Computed values

Sn3PbSr2O6, two-dimensional (2D) nanosheet by r2SCAN meta-GGA (remark: doubtful: it includes the strain energy of another functional's geometry) -> energy of mixing from PbSnO2 and SrSnO2 as such sheets -29.11 meV/atom
Zn3SSeTe (P3m1), Cl_S center (site 2 of 2), 1 of 6 replaced by GGA-PBEsol (remark: doubtful) -> substitution energy 1.12 eV
SiO2 (Pna21) by GGA-PBEsol -> volume 15.0 Å³/atom; vs experimental value: SiO2 (P3221): volume = 12.56 Å³/atom (diffraction)
BiAlAg6 (Pmm2), Zn_Al center, 1 of 4 replaced by GGA-PBE -> density of states within about 0.4 eV of the Fermi level 0.273 states/eV per atom
matlockite-type BiOI, two-dimensional (2D) nanosheet, 1-layer-thick film by DFT-LDA -> calculated band gap 1.42 eV; vs experimental value: bulk BiOI (PbFCl type, P4/nmm): band gap = 1.8 eV (approximate)
rock-salt SnSe (Fm-3m), (110) surface, 6.3 Å film by WC -> work function 4.08 eV; vs experimental value: SnSe (Pnma): work function = 3.9 eV
Al4Tb (Imma) by GGA-PBEsol -> largest spin moment on one atom 5.901 μB
CuPt-ordered In2PAs (11-20) (R3m), thickness t = 4.2 Å by HSE06 hybrid DFT -> ionization energy 5.65 eV
diamond-cubic Ge (Fd-3m) by DFT-LDA -> density of states within about 0.4 eV of the Fermi level 0.027 states/eV per atom
Hg3STe2 (P3m1) by Stillinger-Weber (force field) -> volume 30.5 Å³/atom
Ti2ZrMoHfN5 (Cm) by GGA-PBE (remark: doubtful: it includes the strain energy of another functional's geometry) -> energy of formation -1.64 eV/atom
PtLaGe (110) (I4_1md), thickness t = 4.6 Å by r2SCAN+rVV10 -> work function 3.11 eV
GeSi2 (C2/m), H_i^{0} center, Ge-rich environment, 36 atoms per supercell by MACE-MPA-0 (machine-learned potential) -> defect formation energy 1.00 eV
Al2GaInS6 (R3) by r2SCAN+D4 -> hole mass (harmonic mean over directions) 0.660 m_e, shear modulus (Hill average) 45.60 GPa, Young's modulus (Hill average) 118.7 GPa, highest zone-centre vibration of the computed cell 388.8 cm⁻¹, Poisson's ratio (Hill average) 0.301, longitudinal speed of sound in a polycrystal 6.425 km/s
Zr5HfN6 (P-6m2) by r2SCAN meta-GGA -> density of states within about 0.4 eV of the Fermi level 0.258 states/eV per atom
HfZrO4 (100) (I-4m2), thickness t = 6.0 Å by revPBE -> ionization energy 6.22 eV
NaNCO (11-20) (R3m), thickness t = 8.6 Å by r2SCAN meta-GGA -> surface energy 0.27 J/m2
Sc7YN8 (C2/m) by GGA-PBEsol -> density of states within about 0.4 eV of the Fermi level 0.040 states/eV per atom
Hf3TiS8 (P2/m) by PET-MAD-S 1.6+D3(BJ) (machine-learned potential) -> energy of formation -1.82 eV/atom
CuAl3 (C2/m), B substituting for Al (next to 9 Al and 3 Cu), 1 in 27 by GGA-PBEsol (remark: doubtful) -> substitution energy 2.15 eV
NbO (Pm-3m) by r2SCAN meta-GGA -> density of states within about 0.4 eV of the Fermi level 0.370 states/eV per atom
GaIn5Se6 (Cm), two-dimensional (2D) nanosheet, 1-layer-thick film by HSE06@PBE -> calculated band gap 2.24 eV
Cs4Sb3AsP2 (Cm) by PET-OMat-S (machine-learned potential) -> bulk modulus 9 GPa
LaB6 (Pm-3m), B_i^{0} center, La-rich environment, 28 atoms per supercell by RPBE (remark: doubtful: it includes the strain energy of another functional's geometry) -> defect formation energy 4.85 eV